formula & symmetry & system & lab value & method & remark & result \\
\hline
DyPS4 & I41/acd & Dy vacancy, site 8a at 0 0.25 0.38 & - & HSE06 & 4f levels left out & (+2/+1) double donor level above the valence band 0.07 eV; (+2/+1) double donor level below the conduction band 3.14 eV; (+1/-1) transition level above the valence band 1.19 eV; (+1/-1) transition level below the conduction band 2.02 eV; (-1/-3) transition level above the valence band 1.56 eV; (-1/-3) transition level below the conduction band 1.64 eV \\
V2AlC MAX phase & P63/mmc & dilute Fe solute & - & r²SCAN & it replaces Al; with a chemical potential of -0.67 eV for the replaced atom & enthalpy of solution from the pure element 0.43 eV \\
LiNbO3-type ZnSnO3 & R3c, rhombohedral & point defect O_i, growth conditions most conducive to defect formation & - & r2SCAN with HSE06 band edges & - & defect formation energy ΔHD,q (q = +2, EF = EV) 1.61 eV; defect formation energy ΔHD,q (q = +1, EF = EV) 2.19 eV; defect formation energy ΔHD,q (q = 0, EF = EV) 3.54 eV; defect formation energy ΔHD,q (q = -1, EF = EV) 6.51 eV; defect formation energy ΔHD,q (q = -2, EF = EV) 8.86 eV \\
(1 0 0)-oriented orthorhombic MgHg2S3 surface & Imm2, orthorhombic & MgHg2S3-terminated, with MgHg2S3 beneath, from the bulk band edges & - & HSE06 & - & electron affinity 4.81 eV \\
SrCa2Te3 & Immm & N on Te's site, site 4j at 0.5 0 0.17, in the growth that favours it most & - & r2SCAN+rVV10 with HSE06 band edges & - & ΔHf (EF = E_VBM + Eg/2) 2.15 eV \\
tetragonal NaPrO2 & I41/amd, tetragonal & point defect H_i & - & DD-RSH-CAM & 4f levels left out & (+1/-1) transition level above the valence band 4.91 eV; (+1/-1) transition level below the conduction band 1.40 eV \\
ZrOS & P213 & O vacancy, in the growth that favours it most & - & r2SCAN with HSE06 band edges & further charges may be stable & ΔHf (EF = E_VBM + Eg/2) 0.83 eV \\
β-Mg2V2O7 & - & - & - & r²SCAN & - & theoretical band-gap energy 3.12 eV \\
(10-10)-oriented hexagonal Ba2InAlO5 surface & P63/mmc, hexagonal & terminated by a half layer of O, with Ba3In2O2, 4 O and Ba2Al4O4 beneath & - & r²SCAN & - & isotropic surface stress f (tensile positive) 1.2 N/m \\
(10-11)-oriented rhombohedral Co2AuGe4 surface & R-3m, rhombohedral & Ge-terminated, with Ge and Co beneath & - & r²SCAN & - & out-of-plane displacement of outer germanium atoms (positive away from the slab centre) -0.33 Å \\
monoclinic Sr3Ga2P4 & C2/c, monoclinic & point defect Si_Ga & - & HSE06 & - & (+1/0) donor level above the valence band 1.60 eV; (+1/0) donor level below the conduction band 0.17 eV; (0/-1) acceptor level above the valence band 1.63 eV; (0/-1) acceptor level below the conduction band 0.15 eV \\
AgIn3P2Se2 & P-4m2 & Sr on Ag's site & - & HSE06 & - & (+1/0) donor level above the valence band 0.93 eV; (+1/0) donor level below the conduction band 0.01 eV \\
(1 1 0)-oriented olivine-type Na2ZnCl4 surface & - & terminated by 2 Cl, with ZnCl beneath, from the bulk band edges & - & HSE06 & - & electron affinity 2.83 eV \\
(1 0 2)-oriented orthorhombic CaPtP surface & Pmc21, orthorhombic & P-terminated, with CaP beneath & - & r²SCAN & - & WF 3.83 eV \\
vacancy-ordered double perovskite Cs2TeI6 & - & self-localized electron & - & r2SCAN+rVV10 & no self-trapped carrier was found & EST 0.00 eV \\
YSc5N6 & C2/m & Mg on Y's site, in the growth that favours it most & - & r2SCAN with HSE06 band edges & - & ΔHf (EF = E_VBM + Eg/2) 0.48 eV \\
CuAu-ordered Ga0.5Al0.5As & P-4m2, tetragonal & point defect As_Ga, growth conditions most conducive to defect formation & - & r2SCAN with HSE06 band edges & - & ΔHf (EF = E_VBM + Eg/2) 1.35 eV \\
rock-salt ScS & Fm-3m, cubic & single tin impurity atom & - & r²SCAN & it replaces S & solution energy referenced to the solute chemical potential at saturation 1.08 eV; solute-induced volume change 15.2 Å³ per solute atom \\
(1 1 -1)-oriented monoclinic CrPSe3S surface & C2/m, monoclinic & Se-terminated, with Se, P and Cr beneath & - & r2SCAN+rVV10 & - & out-of-plane displacement of outer selenium atoms (positive away from the slab centre) -0.01 Å \\
(10-10)-oriented hexagonal PrAgPb surface & P63mc, hexagonal & AgPb-terminated, with 2 Pr beneath & - & r²SCAN & - & surface energy per unit area 1.16 J m-2 \\
rhombohedral Si5O(PO4)6 & R-3, rhombohedral & point defect O_i, growth conditions most conducive to defect formation & - & r2SCAN with HSE06 band edges & further charges may be stable & ΔHf (EF = E_VBM + Eg/2) 2.63 eV \\
4H-ZnS & P63mc & In on Zn's site, site 2a at 0 0 0 & - & DD-RSH-CAM & further charges may be stable & (+1/-1) transition level above the valence band 3.69 eV; (+1/-1) transition level below the conduction band 0.44 eV \\
GaN & - & B_Ga–Li_Ga pair & - & HSE06 & - & binding energy (Fermi energy at mid-gap, positive means attraction) 0.19 eV; binding energy (Fermi energy at the conduction band edge, positive means attraction) 0.19 eV; binding energy (neutral pair from neutral constituents, positive means attraction) 0.53 eV \\
(10-10)-oriented trigonal Ba3P2S8 surface & P-3m1, trigonal & terminated by a half layer of Ba, with 2 S beneath & - & r2SCAN+rVV10 & - & out-of-plane displacement of outer barium atoms (positive away from the slab centre) -0.80 Å \\
(0 0 1)-oriented monoclinic La2C2Cl surface & C2/c, monoclinic & terminated by a half layer of Cl, with La beneath & - & r²SCAN & - & WF 2.44 eV \\
Cu2Hg0.75Mn0.25SiS4 & Pmn21, orthorhombic & statistically disordered mixed crystal & - & r²SCAN & - & ΔEf -0.55 eV/atom \\
zircon-type ScVO4 & I41/amd & - & volume = 11.72 Å³/atom (diffraction) & r²SCAN & - & V/N 11.7 Å³ per atom \\
Na2ZnS2 & Ibam & (110) surface, ending in Na over S & - & r²SCAN & - & surface energy per unit area 0.48 J m-2 \\
Al2O3 & - & V_Al-mediated Y_Al diffusion, corundum, triply negative & - & RPA+ on r2SCAN's orbitals & this method missed its lab check & migration energy barrier for 3D percolation 2.53 eV \\
triclinic SbSeS5 & P1, triclinic & - & - & r2SCAN+rVV10 & - & theoretical monolayer bandgap Eg 2.19 eV; theoretical lowest single-layer direct bandgap 2.20 eV; theoretical monolayer band gap with spin-orbit coupling 2.16 eV \\
AgBiF4 & P4/mmm & V on Bi's site & - & r2SCAN with HSE06 band edges & further charges may be stable & (+2/+1) double donor level above the valence band 1.02 eV; (+2/+1) double donor level below the conduction band 2.79 eV; (+1/0) donor level above the valence band 1.97 eV; (+1/0) donor level below the conduction band 1.84 eV \\
tetragonal BeZnSi2As4 & I-4, tetragonal & point defect V_As, growth conditions most conducive to defect formation & - & r2SCAN with HSE06 band edges & - & ΔHf (EF = E_VBM + Eg/2) 2.47 eV \\